Simulation summary

gallium oxyhydroxide [R3m, #160] / r2SCAN meta-GGA / ΔHf -1.7 eV/atom; vs experiment: GaO(OH) (Pnma): formation enthalpy -705.1 kJ/mol, or -1.827 eV/atom (powder, from solubility measurements and heat-capacity entropy)